{"compound": "Ag6InSn", "space_group": "P4/mmm", "method": "PBE", "volume [A^3/atom]": 19.2}
{"compound": "Bi2O3", "space_group": "Fdd2", "method": "HSE06@PBE", "calculated direct gap Eg,dir [eV]": 3.409, "experimental value": "Bi2O3 (β, tetragonal, P-421c): band gap 2.58 eV"}
{"compound": "ordered In₀.₇₅Sc₀.₂₅N", "space_group": "P3m1", "method": "PBEsol", "volume [A^3/atom]": 15.1}
{"compound": "Ag4 In2 Sb1 Sn1", "space_group": "Pmm2", "method": "PBE+D3", "remark": "without LO-TO splitting", "top zone-centre optical mode [cm^-1]": 155}
{"compound": "Ti2N2O", "space_group": "Cmc21", "system": "-2% biaxial strain in the (100) plane", "method": "PBEsol", "calculated direct gap Eg,dir [eV]": 2.220}
{"compound": "tin monophosphide", "space_group": "P3̄m1", "method": "r2SCAN+D3(BJ)", "remark": "doubtful: it includes the strain energy of another functional's geometry", "relative energy vs. the I4mm polymorph [meV/atom]": 43.88}
{"compound": "MnCoPd3Ni3", "space_group": "P4mm", "method": "PET-OMat-S (machine-learned potential)", "remark": "without LO-TO splitting", "top zone-centre optical mode [cm^-1]": 249}
{"compound": "Co2NiGe6", "space_group": "P-3m1", "system": "at 3 GPa", "method": "PBEsol", "calculated band gap Eg [eV]": 0.00}
{"compound": "Cd1 F4 Sn1", "space_group": "R3̄m", "method": "rev-vdW-DF2", "volume [A^3/atom]": 14.9}
{"compound": "Ca1 Cd2 Sb2", "space_group": "P3̄m1", "method": "PET-OMAD-S (machine-learned potential)", "frequency of the lowest Γ-point optical mode (negative values denote imaginary frequencies) [cm^-1]": 44.16}
{"compound": "Ni3 Pd1", "space_group": "Cmmm", "method": "PW91", "frequency of the lowest Γ-point optical mode (negative values denote imaginary frequencies) [cm^-1]": 67.20}
{"compound": "Ge1 O4 Ti1", "space_group": "Cmmm", "system": "-1% biaxial strain in the (100) plane", "method": "PBE", "volume [A^3/atom]": 10.1}
{"compound": "C5 Ta3 Zr2", "space_group": "R3̄m", "method": "PBEsol", "lattice constant a [Å]": 3.201, "c-axis lattice parameter [Å]": 39.28, "mass per unit volume [g/cc]": 11.23, "mean nearest-neighbour distance [Å]": 2.251, "smallest first-neighbour distance of tantalum [Å]": 2.226, "distance from Ta to its farthest first-shell neighbor [Å]": 2.242}
{"compound": "Bi1 Cl9 Rb3 Sb1", "space_group": "P3m1", "method": "RPBE", "electron band mass [m_e]": 1.05}
{"compound": "Ge5Sn3", "space_group": "Pm", "method": "r2SCAN", "volume [A^3/atom]": 27.2}
{"compound": "C1 Mo1 N1 Zr1", "space_group": "P3m1", "method": "vdW-DF2", "remark": "doubtful: it includes the strain energy of another functional's geometry", "formation energy per atom [eV per atom]": -0.64}
{"compound": "TaWC2", "space_group": "Pmm2", "method": "r2SCAN", "average DOS within approximately ±0.2 eV of the Fermi level [states/eV per atom]": 0.596, "average electron speed at the Fermi level [10⁵ m/s]": 3.762}
{"compound": "KIn2CP", "space_group": "P4mm", "system": "-2.25% biaxial strain in the (110) plane", "method": "r2SCAN", "remark": "doubtful", "average DOS within approximately ±0.2 eV of the Fermi level [states/eV per atom]": 0.091}
{"compound": "anatase-type zirconia", "space_group": "I4₁/amd", "method": "PBE", "calculated band gap Eg [eV]": 3.98, "experimental value": "ZrO2 (phase not stated): band gap 5.8 eV (indirect)"}
{"compound": "Cu2 I2 Se1", "space_group": "Pmmm", "method": "LDA", "average DOS within approximately ±0.2 eV of the Fermi level [states/eV per atom]": 0.999}
{"compound": "MnTiO3", "space_group": "R3c", "system": "at 2 GPa", "method": "TPSS", "maximum site-projected spin moment [μ_B]": 3.992, "experimental value": "MnTiO3 (R3c) at ambient pressure: ordered moment 3.9 μB (for Mn, at 2 K, by neutron diffraction)"}
{"compound": "scandium(III) selenide", "space_group": "R3̄m", "method": "PET-OMat-S+D3(BJ) (machine-learned potential)", "elastic constant C44 [GPa]": 14.92, "νH": 0.244}
{"compound": "YGaAl2N4", "space_group": "C2/m", "method": "LDA", "calculated band gap Eg [eV]": 1.71}
{"compound": "ZrMoN2", "space_group": "P-6m2", "system": "+0.5% biaxial strain in the (0001) plane", "method": "PBEsol", "lattice constant a [Å]": 2.951, "c-axis lattice parameter [Å]": 5.806, "mass per unit volume [g/cc]": 8.159, "mean nearest-neighbour distance [Å]": 2.195, "smallest first-neighbour distance of molybdenum [Å]": 2.149, "distance from Mo to its farthest first-shell neighbor [Å]": 2.149}
{"compound": "Ca3 F8 Zn1", "space_group": "Cmmm", "system": "-3.6% biaxial strain in the (100) plane, other dimensions held", "method": "MACE-MPA-0 (machine-learned potential)", "strain energy [meV/atom]": 24.34, "mean in-plane normal stress in the tension-positive convention [GPa]": -7.698}
{"compound": "TaV2N3", "space_group": "P-3m1", "method": "PBE", "average DOS within approximately ±0.2 eV of the Fermi level [states/eV per atom]": 0.714}
{"compound": "C2 Si1 Ti1", "space_group": "P3m1", "system": "at 6 GPa", "method": "PBE", "frequency of the lowest Γ-point optical mode (negative values denote imaginary frequencies) [cm^-1]": 86.81, "mean electronic dielectric constant ε∞": 12.59, "polarization-averaged long-wavelength refractive index": 3.549}
{"compound": "KSr2AsCl2", "space_group": "P-6m2", "method": "r2SCAN", "volume [A^3/atom]": 31.8}
{"compound": "ordered W₀.₂₅Mo₀.₇₅Te₂", "space_group": "Pmm2", "method": "HSE06@PBE", "calculated direct gap Eg,dir [eV]": 1.262}
{"compound": "ordered In₀.₄Ga₀.₆Sb", "space_group": "R3m", "method": "PET-OMat-S (machine-learned potential)", "volume [A^3/atom]": 32.7}
{"compound": "Al2 Ga1 N2 P1", "space_group": "P2₁", "method": "GLLB-SC", "electron band mass [m_e]": 0.26}
{"compound": "Hf2 N2 S1", "space_group": "P6₃/mmc", "system": "-4.5% biaxial strain in the (0001) plane", "method": "PBE", "electron band mass [m_e]": 0.38}